In the lab, In2O3 (R-3c) shows a band gap of 3.0 eV (corundum type, approximate). Within DD-RSH-CAM, corundum-type In₂O₃ is found to have a computed bandgap of 3.59 eV.
Within DFT-HSE06, orthorhombic Mn₂LaSiN (Cmcm) (remark: doubtful: the k-points may have missed a band edge, or a crossing of bands) is found to have a computed bandgap of 0.17 eV.
Within HSEsol, Mg3CdSn2S6 (P4mm) is found to have a computed bandgap of 0.32 eV.
monoclinic In₂MgSe₂Te₂ (C2) was studied in GW (G₀W₀@HSE06), where its computed bandgap equals 2.35 eV.
triclinic C₅H₄N₂O₃S₂ (P1̄) was studied in DFT (LDA), where its computed bandgap equals 2.04 eV.
Within AK13, GaAl4P2As3 (R3m) (+1.8% shear strain between [11-20] and [0001]) is found to have a computed bandgap of 2.43 eV.
Within HSEsol, tetragonal Cu₂BaO₂ (I4₁/amd) is found to have a computed bandgap of 2.62 eV.
C10H10CuN2S8 (P-1) was studied in DFT (LDA), where its computed bandgap equals 0.00 eV.
Within DFT-HSE06, trigonal HgZn₇Se₇Te (P3m1) (at the lattice parameters of Cd₇HgSe₇Te) is found to have a computed bandgap of 0.66 eV.
Within DFT-HSE06, rhombohedral KBr₃ (R3̄m) is found to have a computed bandgap of 3.26 eV.
Within DFT-HSE06, Ag5Al2 (I4/mmm) (at 2.5 GPa) is found to have a computed bandgap of 0.00 eV.
Within TM, WCo4NiSi9 (R3m) is found to have a computed bandgap of 0.00 eV.
tetragonal Zn₂Ir₂La (I4/mmm) ([100], [001] shear strain component = +1.8%) was studied in HISS, where its computed bandgap equals 0.00 eV.
cubic Cu₄RhMo (F4̄3m) was studied in DFT-HSE06, where its computed bandgap equals 0.00 eV.
Experiment gives GeTe (amorphous) an optical gap of 0.7 eV (298 K, Tauc gap). gamma-GeTe was studied in DFT-HSE06, where its computed bandgap equals 0.60 eV.
Within DD-RSH-CAM, thortveitite-type In₂Si₂O₇ ((010) in-plane biaxial strain of -1.5%) is found to have a computed bandgap of 6.68 eV.
rhombohedral Ti₂Zr₂CN₃ (R3m) (uniaxially strained by +2.4% along [0001]) was studied in DFT (LDA), where its computed bandgap equals 0.00 eV.
rhombohedral SnC (R3m) was studied in DFT-HSE06, where its computed bandgap equals 1.70 eV.
Experimentally, unstrained Zn2BaAs2 (tetragonal ThCr2Si2-type (beta), I4/mmm) has a band gap of 0.23 eV (ceramic, four-probe dc conductivity). Within TPSSh, trigonal Zn₂BaAs₂ (P3̄m1) ((0001) in-plane biaxial strain of -2%) is found to have a computed bandgap of 0.84 eV.
monoclinic Pb₃Sc₂Ge (Pm) was studied in DFT-HSE06, where its computed bandgap equals 0.00 eV.
rhombohedral Ni₃Pt₂Co₃ (R3̄m) was studied in SCAN+rVV10, where its computed bandgap equals 0.00 eV.
cubic CdRbF₃ was studied in revTPSS, where its computed bandgap equals 3.33 eV.
C7H7BrO4 (P-1) was studied in HSE06+D3, where its computed bandgap equals 3.79 eV.
Within DFT-PBEsol, monoclinic HgCu₂SiSeTe₃ (Cm) ((100) in-plane biaxial strain of +2%) is found to have a computed bandgap of 0.00 eV.